First-principles data

We ran r²SCAN on K8Cu3O8 (C2/m) and found that its calculated minimum direct energy gap is 0.73 eV.

When monoclinic PtPoO4 (P2_1/c) is calculated with r2SCAN+rVV10, the calculated minimum direct energy gap is 0.52 eV.

When orthorhombic MnFeScO4 (Imma) is calculated with HSE06, the calculated minimum direct energy gap is 2.33 eV and the volumetric mass density is 4.49 g/cm^3.

When cubic calcium hexafluoroplumbate(IV) (CaPbF6) (Fm-3m) is calculated with HSE06, the calculated minimum direct energy gap is 6.12 eV, the volumetric mass density is 3.73 g/cm^3 and the ΔE vs. competing phases is -62 meV/atom.

When Hg3O2 (P21/c) is calculated with r2SCAN+rVV10, the calculated minimum direct energy gap is 1.91 eV.

When tetragonal NaSr2Zn2N3 (I4/mmm) is calculated with r²SCAN, the calculated minimum direct energy gap is 0.69 eV.

When orthorhombic Rb2P2S6 (Immm) is calculated with HSE06, the calculated minimum direct energy gap is 2.76 eV.

When BaTiS3 (Pm-3m) is calculated with HSE06, the calculated minimum direct energy gap is 0.69 eV. In experiments on BaTiS3 (quasi-1D hexagonal, P63cm), the band gap is 0.35 eV (polarised infrared transmission).

When pyrochlore sodium metatantalate is calculated with HSE06, the calculated minimum direct energy gap is 4.62 eV. When NaTaO3 (orthorhombic perovskite, Pnma) is measured, the band gap is 4.0 eV.

When hexagonal caesium hexafluorophosphate (CsPF6) (P6_3/mmc) is calculated with HSE06, the calculated minimum direct energy gap is 9.86 eV.

When orthorhombic Li4PtAs2 (Pnnm) is calculated with r²SCAN, the calculated minimum direct energy gap is 1.02 eV.

We ran r²SCAN on t-lithium iron dioxide (Pna2_1) and found that its calculated minimum direct energy gap is 2.64 eV.